Computed values

Sr2Cu4GeSb3 (P-4m2) | DFT-r2SCAN | plasma energy ħω_p 3.00 eV | √⟨v_F²⟩ 5.18 ×10⁵ m/s | interconnect figure of merit ρλ 30.4 ×10⁻¹⁶ Ω m² | plasma frequency along the direction where it is lowest 2.72 eV | maximum plasma energy ħω_p 3.13 eV | ρλ product along the best axis 28.0 ×10⁻¹⁶ Ω m²
ZrTa3Ru4 (Pmmm) | DFT-r2SCAN | plasma energy ħω_p 4.48 eV | √⟨v_F²⟩ 4.16 ×10⁵ m/s | interconnect figure of merit ρλ 11.2 ×10⁻¹⁶ Ω m² | plasma frequency along the direction where it is lowest 3.80 eV | maximum plasma energy ħω_p 4.97 eV | ρλ product along the best axis 9.61 ×10⁻¹⁶ Ω m²
CeIn₂Ru (Cmcm) | DFT-r2SCAN | plasma energy ħω_p 2.28 eV | √⟨v_F²⟩ 2.92 ×10⁵ m/s | interconnect figure of merit ρλ 29.3 ×10⁻¹⁶ Ω m² | plasma frequency along the direction where it is lowest 1.73 eV | maximum plasma energy ħω_p 2.60 eV | ρλ product along the best axis 22.6 ×10⁻¹⁶ Ω m²
Na₂PuTe₄Zr (P2/m) | r2SCAN+rVV10 | plasma energy ħω_p 1.39 eV | √⟨v_F²⟩ 2.17 ×10⁵ m/s | interconnect figure of merit ρλ 60.2 ×10⁻¹⁶ Ω m² | plasma frequency along the direction where it is lowest 0.11 eV | maximum plasma energy ħω_p 1.74 eV | ρλ product along the best axis 37.1 ×10⁻¹⁶ Ω m²
B₄O₁₂Sc₃Sr (R32) | DFT-r2SCAN | plasma energy ħω_p 0.61 eV | √⟨v_F²⟩ 0.70 ×10⁵ m/s | interconnect figure of merit ρλ 99.8 ×10⁻¹⁶ Ω m² | plasma frequency along the direction where it is lowest 0.45 eV | maximum plasma energy ħω_p 0.67 eV | ρλ product along the best axis 85.9 ×10⁻¹⁶ Ω m²
CuPaSi (P6₃/mmc) | DFT-r2SCAN | plasma energy ħω_p 1.28 eV | √⟨v_F²⟩ 1.84 ×10⁵ m/s | interconnect figure of merit ρλ 59.3 ×10⁻¹⁶ Ω m² | plasma frequency along the direction where it is lowest 1.20 eV | maximum plasma energy ħω_p 1.43 eV | ρλ product along the best axis 49.1 ×10⁻¹⁶ Ω m²
AuSnZnZr (Pmmm) | DFT-r2SCAN | plasma energy ħω_p 4.77 eV | √⟨v_F²⟩ 7.11 ×10⁵ m/s | interconnect figure of merit ρλ 16.4 ×10⁻¹⁶ Ω m² | plasma frequency along the direction where it is lowest 4.19 eV | maximum plasma energy ħω_p 5.16 eV | ρλ product along the best axis 13.6 ×10⁻¹⁶ Ω m²
As₂CaNi₂ (I4/mmm) | DFT-r2SCAN | plasma energy ħω_p 4.74 eV | √⟨v_F²⟩ 5.53 ×10⁵ m/s | interconnect figure of merit ρλ 12.4 ×10⁻¹⁶ Ω m² | plasma frequency along the direction where it is lowest 4.30 eV | maximum plasma energy ħω_p 5.51 eV | ρλ product along the best axis 9.70 ×10⁻¹⁶ Ω m² [measured: plasma energy = 4.34 eV (single crystal, in the basal plane, 300 K, ab-plane reflectance)]
OY₃ (R3̄c) | DFT-r2SCAN | plasma energy ħω_p 1.52 eV | √⟨v_F²⟩ 1.54 ×10⁵ m/s | interconnect figure of merit ρλ 36.0 ×10⁻¹⁶ Ω m² | plasma frequency along the direction where it is lowest 1.30 eV | maximum plasma energy ħω_p 1.62 eV | ρλ product along the best axis 34.0 ×10⁻¹⁶ Ω m²
Ag₂In₃La₂ (C2/m) | DFT-r2SCAN | plasma energy ħω_p 3.40 eV | √⟨v_F²⟩ 4.33 ×10⁵ m/s | interconnect figure of merit ρλ 19.6 ×10⁻¹⁶ Ω m² | plasma frequency along the direction where it is lowest 3.06 eV | maximum plasma energy ħω_p 3.81 eV | ρλ product along the best axis 16.6 ×10⁻¹⁶ Ω m²
IrNiZnZr (I4̄m2) | DFT-r2SCAN | plasma energy ħω_p 4.69 eV | √⟨v_F²⟩ 6.34 ×10⁵ m/s | interconnect figure of merit ρλ 14.3 ×10⁻¹⁶ Ω m² | plasma frequency along the direction where it is lowest 2.50 eV | maximum plasma energy ħω_p 7.31 eV | ρλ product along the best axis 5.91 ×10⁻¹⁶ Ω m²
CoNi₃S₂Se₂ (Cmm2) | DFT-r2SCAN | plasma energy ħω_p 2.89 eV | √⟨v_F²⟩ 3.06 ×10⁵ m/s | interconnect figure of merit ρλ 19.3 ×10⁻¹⁶ Ω m² | plasma frequency along the direction where it is lowest 2.79 eV | maximum plasma energy ħω_p 3.04 eV | ρλ product along the best axis 17.3 ×10⁻¹⁶ Ω m²
GaNi₆Sb (P4/mmm) | DFT-r2SCAN | plasma energy ħω_p 1.67 eV | √⟨v_F²⟩ 1.33 ×10⁵ m/s | interconnect figure of merit ρλ 29.7 ×10⁻¹⁶ Ω m² | plasma frequency along the direction where it is lowest 1.18 eV | maximum plasma energy ħω_p 1.87 eV | ρλ product along the best axis 24.5 ×10⁻¹⁶ Ω m²
Fe (P6₃/mmc) | DFT-r2SCAN | plasma energy ħω_p 6.75 eV | √⟨v_F²⟩ 5.49 ×10⁵ m/s | interconnect figure of merit ρλ 8.14 ×10⁻¹⁶ Ω m² | plasma frequency along the direction where it is lowest 6.61 eV | maximum plasma energy ħω_p 6.82 eV | ρλ product along the best axis 7.51 ×10⁻¹⁶ Ω m² [measured: Fe (Im-3m): plasma energy = 4.1 eV]
CuMn₂S₂Se₂ (F4̄3m) | DFT-r2SCAN | plasma energy ħω_p 2.19 eV | √⟨v_F²⟩ 3.04 ×10⁵ m/s | interconnect figure of merit ρλ 35.3 ×10⁻¹⁶ Ω m² | spin polarisation of the current 100 %
BaLa₂O₅Ti (Immm) | r2SCAN+U | plasma energy ħω_p 0.31 eV | √⟨v_F²⟩ 1.49 ×10⁵ m/s | interconnect figure of merit ρλ 801 ×10⁻¹⁶ Ω m² | plasma frequency along the direction where it is lowest 0.22 eV | maximum plasma energy ħω_p 0.40 eV | ρλ product along the best axis 535 ×10⁻¹⁶ Ω m²
Pt₆Rh₂V (C2/m) | DFT-r2SCAN | plasma energy ħω_p 4.09 eV | √⟨v_F²⟩ 3.06 ×10⁵ m/s | interconnect figure of merit ρλ 10.1 ×10⁻¹⁶ Ω m² | plasma frequency along the direction where it is lowest 3.91 eV | maximum plasma energy ħω_p 4.34 eV | ρλ product along the best axis 9.62 ×10⁻¹⁶ Ω m²
YPt3Si2 (C2/m) | DFT-r2SCAN | plasma energy ħω_p 2.72 eV | √⟨v_F²⟩ 3.13 ×10⁵ m/s | interconnect figure of merit ρλ 23.6 ×10⁻¹⁶ Ω m² | plasma frequency along the direction where it is lowest 1.98 eV | maximum plasma energy ħω_p 3.10 eV | ρλ product along the best axis 19.1 ×10⁻¹⁶ Ω m²
Ag₄Ca₃La₂ (P3̄m1) | DFT-r2SCAN | plasma energy ħω_p 2.94 eV | √⟨v_F²⟩ 3.59 ×10⁵ m/s | interconnect figure of merit ρλ 22.1 ×10⁻¹⁶ Ω m² | plasma frequency along the direction where it is lowest 2.75 eV | maximum plasma energy ħω_p 3.04 eV | ρλ product along the best axis 21.0 ×10⁻¹⁶ Ω m²
AlCu₃Se₄ (I4̄2m) | DFT-r2SCAN | plasma energy ħω_p 3.30 eV | √⟨v_F²⟩ 3.30 ×10⁵ m/s | interconnect figure of merit ρλ 16.8 ×10⁻¹⁶ Ω m² | plasma frequency along the direction where it is lowest 3.26 eV | maximum plasma energy ħω_p 3.32 eV | ρλ product along the best axis 16.2 ×10⁻¹⁶ Ω m²
Ca3Pt2Zn4 (C2/m) | DFT-r2SCAN | plasma energy ħω_p 4.20 eV | √⟨v_F²⟩ 5.54 ×10⁵ m/s | interconnect figure of merit ρλ 17.0 ×10⁻¹⁶ Ω m² | plasma frequency along the direction where it is lowest 3.37 eV | maximum plasma energy ħω_p 4.95 eV | ρλ product along the best axis 12.9 ×10⁻¹⁶ Ω m²
As₂Rh₃Sr₂ (C2/m) | DFT-r2SCAN | plasma energy ħω_p 3.11 eV | √⟨v_F²⟩ 4.03 ×10⁵ m/s | interconnect figure of merit ρλ 23.0 ×10⁻¹⁶ Ω m² | plasma frequency along the direction where it is lowest 0.86 eV | maximum plasma energy ħω_p 4.06 eV | ρλ product along the best axis 12.7 ×10⁻¹⁶ Ω m²
La3FeAg (C2/m) | DFT-r2SCAN | plasma energy ħω_p 2.04 eV | √⟨v_F²⟩ 2.36 ×10⁵ m/s | interconnect figure of merit ρλ 30.2 ×10⁻¹⁶ Ω m² | plasma frequency along the direction where it is lowest 1.90 eV | maximum plasma energy ħω_p 2.12 eV | ρλ product along the best axis 27.4 ×10⁻¹⁶ Ω m²
Ba₂Bi₆Pt (P3̄m1) | r2SCAN+rVV10 | plasma energy ħω_p 3.51 eV | √⟨v_F²⟩ 4.45 ×10⁵ m/s | interconnect figure of merit ρλ 20.3 ×10⁻¹⁶ Ω m² | plasma frequency along the direction where it is lowest 2.94 eV | maximum plasma energy ħω_p 3.76 eV | ρλ product along the best axis 17.7 ×10⁻¹⁶ Ω m²
Ge₅SbTe₇ (Cm) | r2SCAN+rVV10 | plasma energy ħω_p 1.59 eV | √⟨v_F²⟩ 2.52 ×10⁵ m/s | interconnect figure of merit ρλ 55.1 ×10⁻¹⁶ Ω m² | plasma frequency along the direction where it is lowest 1.14 eV | maximum plasma energy ħω_p 2.00 eV | ρλ product along the best axis 38.4 ×10⁻¹⁶ Ω m²
Au₃InY₄ (P4/mmm) | DFT-r2SCAN | plasma energy ħω_p 3.98 eV | √⟨v_F²⟩ 5.24 ×10⁵ m/s | interconnect figure of merit ρλ 17.4 ×10⁻¹⁶ Ω m² | plasma frequency along the direction where it is lowest 3.76 eV | maximum plasma energy ħω_p 4.09 eV | ρλ product along the best axis 16.8 ×10⁻¹⁶ Ω m²
Y4ScAg5 (P4/mmm) | DFT-r2SCAN | plasma energy ħω_p 4.61 eV | √⟨v_F²⟩ 5.68 ×10⁵ m/s | interconnect figure of merit ρλ 13.5 ×10⁻¹⁶ Ω m² | plasma frequency along the direction where it is lowest 3.90 eV | maximum plasma energy ħω_p 4.92 eV | ρλ product along the best axis 11.7 ×10⁻¹⁶ Ω m²
BLa₂Li₂Rh₄ (I4/mmm) | DFT-r2SCAN | plasma energy ħω_p 3.95 eV | √⟨v_F²⟩ 6.82 ×10⁵ m/s | interconnect figure of merit ρλ 22.5 ×10⁻¹⁶ Ω m² | plasma frequency along the direction where it is lowest 3.37 eV | maximum plasma energy ħω_p 4.21 eV | ρλ product along the best axis 20.0 ×10⁻¹⁶ Ω m²
BaPtIn (C2/m) | DFT-r2SCAN | plasma energy ħω_p 3.30 eV | √⟨v_F²⟩ 4.34 ×10⁵ m/s | interconnect figure of merit ρλ 22.3 ×10⁻¹⁶ Ω m² | plasma frequency along the direction where it is lowest 1.91 eV | maximum plasma energy ħω_p 4.51 eV | ρλ product along the best axis 13.2 ×10⁻¹⁶ Ω m²
Ni₆VW (Pmm2) | DFT-r2SCAN | plasma energy ħω_p 2.99 eV | √⟨v_F²⟩ 2.41 ×10⁵ m/s | interconnect figure of merit ρλ 14.7 ×10⁻¹⁶ Ω m² | plasma frequency along the direction where it is lowest 2.08 eV | maximum plasma energy ħω_p 3.91 eV | ρλ product along the best axis 9.03 ×10⁻¹⁶ Ω m²
Ga₄IrNiSr₂ (Amm2) | DFT-r2SCAN | plasma energy ħω_p 3.87 eV | √⟨v_F²⟩ 5.16 ×10⁵ m/s | interconnect figure of merit ρλ 18.2 ×10⁻¹⁶ Ω m² | plasma frequency along the direction where it is lowest 2.79 eV | maximum plasma energy ħω_p 4.82 eV | ρλ product along the best axis 12.2 ×10⁻¹⁶ Ω m²
TiNb3V (P21/m) | DFT-r2SCAN | plasma energy ħω_p 3.25 eV | √⟨v_F²⟩ 2.55 ×10⁵ m/s | interconnect figure of merit ρλ 13.2 ×10⁻¹⁶ Ω m² | plasma frequency along the direction where it is lowest 2.93 eV | maximum plasma energy ħω_p 3.71 eV | ρλ product along the best axis 10.9 ×10⁻¹⁶ Ω m²